compound, symmetry, case, method, remark, result, lab value
cubic CaZrO₃, "Pm3̄m, no. 221", under 1.5 GPa, DFT (r2SCAN), -, a-axis lattice constant 4.103 Å; crystallographic density D_x 4.311 g cm⁻³; average distance from each atom to its closest neighbor 2.221 Å, "CaZrO3 (Pm-3m) at ambient pressure: a = 4.02 Å (diffraction); CaZrO3 (perovskite type, Pnma) at ambient pressure: density 4.621 g/cm³ (X-ray cell volume)"
LaLi₂GaO₄, "C2/m, no. 12", under 10 GPa, DFT (PBEsol), -, volume per atom 11.2 Å3/atom, -
Sn₃Ge₅Se₇Te, "Pm, no. 6", -, rev-vdW-DF2, -, a-axis lattice constant 8.899 Å; lattice parameter b 4.042 Å; c 11.38 Å; crystallographic density D_x 5.676 g cm⁻³; average distance from each atom to its closest neighbor 2.649 Å; lattice angle β of the conventional cell 90.30 deg, -
NbRu₃O₈, "R3̄, no. 148", -, GFN1-xTB (tight binding), -, lowest zone-center optical phonon frequency (negative if imaginary) -201.4 cm^-1, -
Pt₃IrGe₂Si₂, "Pm, no. 6", "biaxially strained by +3% in the (010) plane, cell otherwise fixed", DFT-LDA, -, theoretical band gap 0.00 eV, -
SrAl₂HfO₆, "R32, no. 155", -, LDA (VWN), -, theoretical lowest direct bandgap 3.552 eV, -
GaTe, -, freestanding sheet, DFT (r2SCAN), -, average distance from each atom to its closest neighbor 2.554 Å; thickness between the outermost atoms 4.947 Å; a-axis lattice constant 4.088 Å; ⟨d⟩ from the Te site to its 3 NNs 2.674 Å, -
Zn2Fe3NiO8, R-3m, -, PBE+U, -, a-axis lattice constant 6.023 Å; c 14.64 Å, -
SnSb2Te4, -, sheet, DFT (r2SCAN), -, electron affinity (EA) 4.06 eV, -
Ag₃P, "Pmm2, no. 25", -, DFT (r2SCAN), -, formation enthalpy 0.24 eV/atom, -
GaGe₂SbS₅, "P3m1, no. 156", -, rev-vdW-DF2, -, theoretical band gap 0.26 eV, -
La₃Y₃TaNbS₁₄, "P1, no. 1", -, DFT (PBE), -, theoretical lowest direct bandgap 1.029 eV, -
MnZn₁₃, "C2/m, no. 12", -, LDA (VWN), -, DOS near E_F (about ±0.4 eV) 0.315 states/eV per atom; spin polarization near E_F -9.44 %; maximum local spin moment 1.149 Bohr magnetons, -
Ti₃VO₈, "C2/m, no. 12", -, LAK, doubtful: it includes the strain energy of another functional's geometry, formation enthalpy -3.23 eV/atom, -
VWN₂Se₂, "P4/mmm, no. 123", -, DFT-LDA, "doubtful: the average over energy may be far from the value at the Fermi level itself, and can even change the other way", DOS near E_F (about ±0.2 eV) 0.779 states/eV per atom; spin polarization near E_F 2.87 %, -
HfZr₂NbO₈, "P4̄m2, no. 115", under 12 GPa, LDA (VWN), doubtful, DOS near E_F (about ±0.4 eV) 0.251 states/eV per atom, -